{"formula": "silver bismuth sulfide", "sg": "R-3m", "xc": "r2SCAN, of the electrons alone, at long wavelengths", "Δn": 0.472, "refractive index n": 3.826}
{"formula": "PbBi8Se", "sg": "Imm2", "xc": "r2SCAN+rVV10", "E_f [eV/atom]": -0.08}
{"formula": "rock-salt zinc oxide", "sg": "Fm-3m", "observed": "ZnO (adamantine, P63mc): band gap 3.3 eV (300 K)", "xc": "r²SCAN", "computed E_g [eV]": 1.53}
{"formula": "SiO2", "sg": "Pm", "observed": "SiO2 (P3221): volume 13.03 Å³/atom (diffraction)", "xc": "r²SCAN", "average volume per atom [Å3/atom]": 15.1}
{"formula": "yttrium oxytelluride", "sg": "P-3m1", "xc": "HSE06", "computed E_g [eV]": 1.50}
{"formula": "Y3InTe6", "sg": "I41/amd", "xc": "r²SCAN", "theoretical density [g/cc]": 5.14, "energy above the convex hull of competing phases [meV/atom]": 44, "atomisation energy per atom [eV/atom]": 4.18}
{"formula": "LiTi3N4", "sg": "C2/m", "xc": "r²SCAN", "rigidity modulus [GPa]": 186, "Young's modulus [GPa]": 444}
{"formula": "TiTaO3N(100) surface", "sg": "P21", "xc": "r²SCAN", "specific surface energy [J/m²]": 1.44}
{"formula": "Ba6Sr4Mg2Ga2OsTa2W3O30", "sg": "Immm", "xc": "r2SCAN+U", "average volume per atom [Å3/atom]": 12.9}
{"formula": "LiGa6Si(010) surface", "sg": "Cmce", "xc": "r2SCAN+rVV10", "WF [eV]": 4.68}
{"formula": "beta-magnesium hydride", "sg": "Pa-3", "observed": "MgH2 (P42/mnm): volume 10.27 Å³/atom (diffraction)", "xc": "r²SCAN", "average volume per atom [Å3/atom]": 9.1}
{"formula": "tungsten trioxide", "sg": "Aem2", "case": "temperature: 300", "xc": "Boltzmann equation in r2SCAN", "isotropic average of the lattice thermal conductivity tensor at 300 K (Boltzmann transport, r2SCAN meta-GGA) [W/m-K]": 4.78, "lattice thermal conductivity along the least conductive direction at 300 K (r2SCAN) [W/m-K]": 3.22, "lattice thermal conductivity anisotropy κ_max/κ_min at 300 K (r2SCAN)": 2.3, "r2SCAN average phonon linewidth-to-frequency ratio at 300 K [%]": 1.8, "off-diagonal share of the lattice thermal conductivity at 300 K from r2SCAN Boltzmann transport [%]": 16.63}